Computed values

We ran DFT (r2SCAN) on ZrCu2Ni2Ga (Imm2) (remark: without LO-TO splitting) and found that its highest zone-center phonon frequency is 367 cm-1. When MgLaPd2 (R-3m) is calculated with DFT-PBEsol (remark: without LO-TO splitting), the highest zone-center phonon frequency is 288 cm-1. When Sr2IrRhN2 (Pmmm) is calculated with DFT (r2SCAN) (remark: without LO-TO splitting), the highest zone-center phonon frequency is 850 cm-1. We ran SevenNet-0+D3(BJ) (machine-learned potential) on Ti3TeO5 (P31m) (remark: without LO-TO splitting) and found that its highest zone-center phonon frequency is 527 cm-1. When K6H4IBr (C2/m) is calculated with DFT-PBEsol (remark: without LO-TO splitting), the highest zone-center phonon frequency is 679 cm-1. When Y2ZrN3 (I4/mmm) is calculated with MACE-MPA-0 (machine-learned potential) (remark: without LO-TO splitting), the highest zone-center phonon frequency is 498 cm-1. We ran DFT-PBEsol on magnesium oxide (MgO) (I4/m) (remark: without LO-TO splitting) and found that its highest zone-center phonon frequency is 661 cm-1. Experimentally, MgO (rocksalt, Fm-3m) has a highest zone-centre phonon of 396 cm⁻¹ (single crystal, 300 K, infrared spectroscopic ellipsometry). When ordered PtS0.75Se1.25 (P3m1) (+3% biaxial strain in the (0001) plane) is calculated with rVV10 (remark: without LO-TO splitting), the highest zone-center phonon frequency is 277 cm-1. We ran DFT-PBEsol on WC-type molybdenum mononitride (P-6m2) (+3.6% shear strain between [11-20] and [0001]) (remark: without LO-TO splitting) and found that its highest zone-center phonon frequency is 558 cm-1. We ran DFT (r2SCAN) on ordered Sc0.5Al0.5N (C2/m) (remark: without LO-TO splitting) and found that its highest zone-center phonon frequency is 723 cm-1. We ran PBE0 on ordered K0.5Na0.5AgC2N2 (P2/m) (remark: without LO-TO splitting) and found that its highest zone-center phonon frequency is 2263 cm-1. When ordered Sn0.5Ge1.5SiN4 (R-3m) is calculated with PET-OMat-S (machine-learned potential) (remark: without LO-TO splitting), the highest zone-center phonon frequency is 805 cm-1.